Q: What does r2SCAN+D3(BJ) give for W2SeTe3 in P-3m1?
A: The volume is 24.2 Å³/atom.

Q: What does PET-OMAD-S (machine-learned potential) give for wurtzite ZnSe in P63mc?
A: The volume is 22.4 Å³/atom.
Experimentally, it has a volume of 22.39 Å³/atom (diffraction).

Task: estimate the PBE result for Y2NiAlO6 in P4/mmm (at 4.5 GPa).
Answer: volume 10.2 Å³/atom

Q: What does PBE give for Pr2Ni17B3 in R-3m?
A: The volume is 12.2 Å³/atom.